Within DFT-r2SCAN, the PbPt6O8 (111) surface (space group No. 200) is found to have a specific surface energy of 1.17 J m⁻². In5As3P2 (space group No. 44) was studied in HSE06, with r2SCAN's spin-orbit correction, where its computed photodiode band gap equals 0.72 eV. Zn3GaO4 (space group No. 121) was studied in r2SCAN with the coupling to phonons, where its γ (r2SCAN, with SOC correction if any) equals 2.43 mJ/(mol K²). BaAl3 (space group No. 63) was studied in DFT-r2SCAN, where its formation energy from the elements equals -0.26 eV atom⁻¹. Within DFT-r2SCAN, CsTlZrTe2Se (space group P21/c) is found to have an atomic volume of 37.7 Å3/atom. Within DFT-r2SCAN, CsGe8H (space group No. 11) is found to have a formation energy from the elements of -0.04 eV atom⁻¹. SrCaHgGe (space group No. 129) was studied in r2SCANh, where its computed bandgap energy equals 0.35 eV. Within DFT-r2SCAN, MgCd2As2 (space group No. 73) (temperature: 300) is found to have a lattice contribution to the thermal conductivity at 300 K, maximized over direction (Boltzmann equation, r2SCAN functional) of 0.91 W/m·K, a direction-averaged phonon thermal conductivity of the isotopically pure crystal at 300 K from the Boltzmann transport equation with r2SCAN of 0.86 W/m·K, a four-phonon contribution to the total scattering rate of heat-carrying phonons at 300 K (BTE, r2SCAN) of 16.6 %, a mean free path above which phonons carry half of the heat at 300 K (Boltzmann transport, r²SCAN) of 48.1 nm, a κ_L along a at 300 K (BTE, r2SCAN) of 0.91 W/m·K and a κ_ph(300 K) parallel to b from the Peierls–Boltzmann equation at the r²SCAN level of 0.86 W/m·K. Within r2SCAN+rVV10, Li4In7AlGe4Sb4 (space group No. 3) is found to have an atomic volume of 25.8 Å3/atom. Within G0W0 with spin-orbit coupling, HgWSe2 (space group P-6m2) is found to have a computed bandgap energy of 1.14 eV. In the lab, VO(SO4) (P4/n) shows a volume of 11.48 Å³/atom (diffraction). α-VO(SO4) was studied in r2SCAN+U, where its atomic volume equals 11.0 Å3/atom. Ba3TiO5 (space group P4/ncc) (temperature: 300) was studied in Boltzmann equation in PET-MAD, on a structure that the potential relaxed and DFT didn't, where its coherence (tunnelling) conductivity normalised to total κ_L at 300 K (BTE, MLIP force constants) equals 39.31 %, its four-phonon scattering rate normalized to the total rate for heat-carrying phonons at 300 K (BTE with MLP force constants) equals 16.2 %, its MFP below which phonons contribute 50% of κ_lat at 300 K (ML potential, BTE) equals 5.1 nm, its lattice thermal conductivity κ_a at 300 K (Boltzmann transport, ML potential) equals 1.28 W/m·K, its κ_L along b at 300 K (BTE, MLIP) equals 1.28 W/m·K and its c-axis lattice thermal conductivity at 300 K from the Boltzmann transport equation with a machine-learned potential equals 1.36 W/m·K. Li3Pd4Al (space group Im-3m) was studied in DFT-PBEsol, where its crystallographic density D_x equals 7.61 g/cm^3, its energy above the lowest-energy combination of other phases equals 6 meV per atom and its total density of states (TDOS) at E_F equals 0.25 per eV per atom. Ca2Ta2O6F (space group No. 227) was studied in DFT-r2SCAN, where its largest site-resolved magnetic moment equals 0.17 μ_B, its magnetisation μ_0M equals 0.08 T, its magnitude of the spin polarisation of the Fermi-level density of states equals 83 % and its energy of the lowest non-ferromagnetic order relative to the ferromagnetic state equals 19 meV per magnetic atom. Within Boltzmann equation in PET-MAD, on a structure that the potential relaxed and DFT didn't, NaCdIn3P4 (space group No. 156) (temperature: 300) is found to have a coherence (tunnelling) conductivity normalised to total κ_L at 300 K (BTE, MLIP force constants) of 5.47 %, a four-phonon scattering rate normalized to the total rate for heat-carrying phonons at 300 K (BTE with MLP force constants) of 16.0 %, a MFP below which phonons contribute 50% of κ_lat at 300 K (ML potential, BTE) of 10.3 nm, a lattice thermal conductivity κ_a at 300 K (Boltzmann transport, ML potential) of 2.54 W/m·K, a κ_L along b at 300 K (BTE, MLIP) of 2.54 W/m·K and a c-axis lattice thermal conductivity at 300 K from the Boltzmann transport equation with a machine-learned potential of 0.43 W/m·K. Within DFT-r2SCAN, Na2MnTiS4 (space group No. 10) is found to have an atomic volume of 18.8 Å3/atom. Zr2CN (space group No. 194) was studied in r2SCAN, from the optical spectrum, where its plasma frequency of the conduction electrons equals 4.97 eV. Within r2SCAN+rVV10, LiPo4Te3 (space group No. 129) is found to have an atomic volume of 33.8 Å3/atom. Zr2GeO6 (space group No. 60) was studied in DFT-r2SCAN, where its m*_e along the lightest axis equals 0.97 mₑ, its m*_e along the heaviest axis equals 2.40 mₑ, its CB to CB+1 separation ΔE at the CBM k-point equals 0.14 eV, its smallest splitting between the lowest and next conduction bands near the conduction band minimum equals 0.00 eV, its energy of the lowest opposite-spin conduction state above the conduction band minimum equals 0.00 eV and its m_h* along the lightest direction equals 0.93 mₑ. Within DFT-r2SCAN, Ca4SnTe5 (space group C2/m) (carriers: holes, per-atom: 0.1) is found to have a r2SCAN superconducting transition temperature at a doping of 0.1 holes per atom of 7.5 K, a T_c (anisotropic, r2SCAN, 0.1 holes/atom) of 7.7 K, an e-ph coupling parameter for 0.1 doped holes per atom using the r²SCAN functional of 1.20 and a r2SCAN ω_ln for hole doping of 0.1 per atom of 6.9 meV. tetragonal PdS (temperature: 600, bands: hse06, carriers: electrons, doping: 19) was studied in perturbation theory (r2SCAN), where its ion-clamped dielectric constant passed to AMSET equals 19.5. CuBe2GaS4 (space group No. 82) (carriers: electrons) was studied in PBEsol, with HSE06's band energies, where its acoustic phonon contribution to electron resistivity (to the nearest 5%) equals 0.00 % and its HSE06 electron DOS effective mass equals 0.61 mₑ. Within Boltzmann equation in r2SCAN+U, Cu3WO6 (space group No. 205) (temperature: 300) (remark: without scattering by spins) is found to have a r2SCAN+U direction-averaged lattice thermal conductivity κ_L at 300 K of 1.48 W/m·K, a lowest directional κ_L at 300 K (r2SCAN+U, phonon BTE) of 1.48 W/m·K and a lattice thermal conductivity anisotropy κ_max/κ_min at 300 K (r2SCAN+U, BTE) of 1.00. Within DFT-r2SCAN, Ti8C5 (space group No. 166) is found to have a crystallographic density D_x of 4.58 g/cm^3, an energy above the lowest-energy combination of other phases of 21 meV per atom, an atomisation energy per atom of 6.66 eV atom⁻¹ and a total density of states (TDOS) at E_F of 0.34 per eV per atom.